compound; space group; system; method; remark; result; observed
ErCu4Ag; F-43m, #216; (1 1 0) slab; r²SCAN+rVV10; -; surface energy 1.94 J/m2; -
orthorhombic terbium manganite; -; -; r²SCAN+U; -; energy of formation -3.06 eV/atom; -
half-Heusler ScPtSb; -; -; HSE06, intrinsic part, bands filled at 300 K; -; "spin Hall conductivity in HSE06 5 ħ/e S/cm; spin Hall conductivity in HSE06 with the spin along its own flow 0 ħ/e S/cm"; -
LiWO3; R3c, #161; -; r²SCAN; -; net moment 0.00 μB/atom; -
Ho5Si3C; P6_3/mcm, #193; (10-12) slab; r²SCAN; -; surface energy 1.16 J/m2; -
Hf6Fe16Si7; Fm-3m; -; r²SCAN; -; net moment 0.00 μB/atom; -
Be2SnSiP4; I-4, #82; interstitial copper (Cu_i); a hydrogen-like model (on r²SCAN's band mass); a hydrogen-like estimate; "defect's donor level, below the conduction-band bottom 0.04 eV; defect's deepest level, from the nearer band edge 0.04 eV"; -
BaMg2Au3; P6/mmm, #191; (20-21) slab; r²SCAN; -; work function 2.97 eV; -
Cu3NiO6; Cmmm, #65; (0 2 1) slab; r²SCAN; -; work function 6.36 eV; -
CaYO(BO3); Pnma, #62; -; HSE; -; "theoretical least direct gap 6.06 eV; theoretical band gap with spin-orbit coupling 6.06 eV"; -
Ti2SiN; P6_3/mmc, #194; (10-10) slab; learned potential, on a structure that it relaxed and DFT didn't; -; adsorption energy of CO by a learned potential, on a structure that it relaxed and DFT didn't -0.85 eV; -
SrLuCuS3; Cmcm; -; DD-r²SCANH with spin-orbit coupling; -; excess of the least direct gap over the band gap by DD-r2SCANH 0.22 eV; -
α-magnesium dichloride; R-3m, #166; non-spin-polarized; r²SCAN; -; energy of formation -2.16 eV/atom; MgCl2 (R-3m): formation enthalpy -641.7 kJ/mol (298 K, reviewed thermochemical data)
double perovskite La2MgSnO6; -; (0 1 0) slab; HSE06, as a correction to r²SCAN+rVV10; -; "ionisation energy by HSE06 7.09 eV; electron affinity by HSE06 at the most stable face 1.22 eV"; -
Hf4RhCu; Cmmm, #65; (0 1 0) slab; r²SCAN+rVV10; -; surface energy 2.26 J/m2; -
VIr3; Pm-3m, #221; (1 1 1) slab, sites: 1; RPA, on RPBE's structures; -; "adsorption energy of H2O in the RPA -0.74 eV; adsorption energy of NH3 in the RPA -1.07 eV; adsorption energy of H2O less that of NH3 in the RPA 0.33 eV"; -
Na2Cu3O6; C2/m; -; r²SCAN; -; energy of formation -0.91 eV/atom; -
V6IrSi; F4_132, #210; elements: metals; r²SCAN; -; energy of the cheapest swap of two unlike atoms 0.13 eV; -
Ba7VW8O32; P1; -; r²SCAN; the magnetic order is undecided; net moment 0.06 μB/atom; -
Cd3BeTe4; I-42m, #121; -; HSE; -; theoretical least direct gap 2.04 eV; -
Ta3Os2; I4/mmm, #139; (1 1 0) slab; r²SCAN; -; work function 4.58 eV; -
AgAlGeSe4; I-4, #82; -; DD-RSH-CAM with spin-orbit coupling; -; theoretical excess of the least direct gap over the band gap by DD-RSH-CAM 0.06 eV; -
sodium metazirconate (Na2ZrO3); C2/m, #12; -; the study of doping limits (r²SCAN, against HSE06's band edges); -; n-type doping limit below the conduction-band bottom 0.55 eV; -
Hf5NiPb3; P63/mcm; (0001) surface, no spin; r²SCAN+rVV10; -; work function 3.62 eV; -